Calculated properties

MgNa2Sn (#194), +2% uniaxial strain along [0001], other dimensions held / DFT (PBE) / theoretical band gap E_g 0.0 eV
Al2Fe (#47) / DFT (PBE) / mass per unit volume 3.956 g cm⁻³ / average distance from each atom to its closest neighbor 2.472 Å / unit-cell edge length a 2.624 Å / b-axis lattice constant 4.186 Å / lattice constant c 4.197 Å / mean distance d_avg of the 15 nearest atoms from the Al site 3.119 Å
Co3Fe2Pt3 (#115) / DFT (PBE) / average volume per atom 13 A^3/atom
AlGaInP3 (#20) / PW91 (remark: doubtful: it includes the strain energy of another functional's geometry) / energy relative to the Imm2 ordering 0.722 meV per atom
Ga2N5Sc2Y (#160) / HSEsol / theoretical band gap E_g 1.9 eV
CsLuS2 (#166) / DFT (PBEsol) / average volume per atom 27 A^3/atom
wurtzite InSb (#186) / PBE+D3(BJ) / formation enthalpy 0.0 eV per atom; vs measured: InSb (zincblende, F-43m): formation enthalpy -30.5 kJ/mol (300 K)
Cl3In2Mn2N3 (#187), on the lattice of Y2Mn2N3Cl3 / hybrid DFT (HSE06) / net spin moment 0.8 μ_B/atom
2H-Ag, +2.4% biaxial strain in the (10-10) plane / SCC-DFTB (tight binding) / DOS near E_F (about ±0.2 eV) 0.351 states/eV per atom / mean Fermi speed 11.41 10⁵ m/s / E(ε) − E(0) 5.868 meV per atom / mean in-plane stress σ_∥ (positive = tensile) 1.511 GPa
EuGe2-type BaSi2 / DFT (PBE) / minimum optical phonon frequency ω_min at the Γ point (imaginary modes negative) 135.0 1/cm
4H-CSi, +2% biaxial strain in the (11-20) plane, other dimensions held / DFT (PBEsol) / conduction-band effective mass 0.35 m₀; vs measured: unstrained CSi (4H, P63mc): electron mass 0.36 m_e (conductivity)
Ga2Al4PAs5 (P3m1), +3.6% shear strain between [0001] and [1-100] / SCAN / theoretical lowest direct band-gap energy E_dir 1.364 eV
Ba3O9Pb2Zr (#123) / revPBE (remark: doubtful) / DOS near E_F (about ±0.4 eV) 0.046 states/eV per atom
AlFe2MnO6 (#123), at 8 GPa / DFT (r2SCAN) / theoretical band gap E_g 0.0 eV
Hg5Se4Te (I-4m2) / PET-MAD-S 1.6 (machine-learned potential) / average volume per atom 31 A^3/atom
ordered CuGa0.5In0.5Se2 (#82), +2.4% biaxial strain in the (001) plane / PET-OMat-S (machine-learned potential) / E(ε) − E(0) 5.143 meV per atom / mean in-plane stress σ_∥ (positive = tensile) 1.418 GPa
Cs2ZrPCl (P-6m2) / DFT (r2SCAN) / DOS near E_F (about ±0.2 eV) 0.865 states/eV per atom
BeHg2S2Se (P3m1) / DFT (PBE) / average volume per atom 24 A^3/atom
Mg4Pt4NiSn6 (R3m) / DFT (PBE) / average volume per atom 21 A^3/atom
Pb3SSe5Zn3 (#156) / DFT (PBE) (remark: doubtful: the gap is so narrow that the bands may be inverted) / m_h* (harmonic average over directions) 1.143 m₀
ordered HgSe0.5S0.5 (#115), -2.4% biaxial strain in the (100) plane / DFT (PBE) / average volume per atom 28 A^3/atom
Cl6Cs2Re (#225) / DFT (PBEsol) / theoretical band gap E_g 0.9 eV
betaII-Li3O4V, +1.6% uniaxial strain along [010] / DFT (PBE) / unit-cell edge length a 6.318 Å / b-axis lattice constant 5.560 Å / lattice constant c 4.980 Å / mass per unit volume 2.577 g cm⁻³ / average distance from each atom to its closest neighbor 1.822 Å / shortest V–X distance (X in the first shell) 1.725 Å; vs measured: Li3O4V (Pmn21): a = 6.336, b = 5.456, c = 4.96 Å (powder X-ray diffraction, on the paper's own axes)
ScSbSe2Te (R3m) / PET-OMat-S+D3(BJ) (machine-learned potential) / bulk modulus K 45 GPa
HfMoS3Te (P3m1) / r2SCAN+rVV10 / average volume per atom 21 A^3/atom
Mg2HgSeTe2 (I-4m2), +2.4% biaxial strain in the (001) plane / DFT (PBE) / E(ε) − E(0) 4.037 meV per atom / mean in-plane stress σ_∥ (positive = tensile) 0.840 GPa
Hf2Ti2VN5 (Imm2) / DFT (PBEsol) / average volume per atom 10 A^3/atom
Br2Mg (#166), on the lattice of MgCl2 / PBE+D3(BJ) / bulk modulus K 56 GPa
Al2N5ScY2 (#12) / DFT (PBE) / m_h* (harmonic average over directions) 0.442 m₀
Ba2O6SnTi (#38), on the lattice of Pb2SnTiO6 / DFT (PBE) / average distance from each atom to its closest neighbor 2.129 Å / mean distance d_avg of the 5 nearest atoms from the Ba site 2.856 Å
Sc4InN5 (R-3m) / PET-MAD-S 1.6 (machine-learned potential) / bulk modulus K 197 GPa
Li2Mn3NiO8 (#166) / DFT (PBE) (remark: not the ground state) / unit-cell edge length a 5.771 Å / lattice constant c 14.51 Å / mass per unit volume 4.350 g cm⁻³ / average distance from each atom to its closest neighbor 1.929 Å / shortest Mn–X distance (X in the first shell) 1.909 Å / maximum distance from Mn to its first-shell neighbors 1.952 Å